Calculated properties

Crystal & Space group & Case & Method & Volume [Å^3/atom] & experiment \\
\hline
InAl3Sb2As2 & Cm & - & HSE06 & 27 & - \\
La2CuSbS5 & Ima2, No. 46 & - & PBEsol & 21 & - \\
ordered Hf0.5Ti1.5SiC3 & P3m1, No. 156 & (0001) in-plane biaxial strain of -0.75% & r²SCAN-L & 13 & - \\
ZnGeAs2 & R3m, No. 160 & - & MS-PBEl & 23 & ZnGeAs2 (I-42d): volume 22.40 Å³/atom (diffraction) \\
RhPtAl2 & Pmmm & - & r2SCAN & 14 & - \\
SrPd2In & P6_3/mmc, No. 194 & uniaxially strained by +0.5% along [11-20] & PET-OMat-S (machine-learned potential) & 24 & - \\
YSc2InN4 & Cmmm & -0.5% biaxial strain in the (001) plane & r2SCAN & 13 & - \\
ordered AgBTeS0.5Se0.5 & C2, No. 5 & - & TPSS & 21 & - \\
Mg2Cd3ZnO6 & C2 & - & PBEsol+D3(BJ)+U & 16 & - \\
Ga4NP3 & Amm2, No. 38 & - & PBEsol & 18 & - \\
Ti2ZnAl & P4/mmm, No. 123 & - & LDA & 15 & - \\
SrCaBiSbO6 & R3, No. 146 & - & vdW-DF3-opt2 & 15 & - \\
Nb3WO8 & Pm-3m, No. 221 & uniaxially strained by +2.4% along [111] & SevenNet-l3i5 (machine-learned potential) & 11 & - \\
Sn2SiGe2 & Imm2 & - & SevenNet-l3i5 (machine-learned potential) & 27 & - \\
KRbSe & F-43m, No. 216 & - & BEEF-vdW & 43 & - \\
Cs2TeCl4I2 & I4/mmm, No. 139 & P = 4.5 GPa & PBEsol & 29 & - \\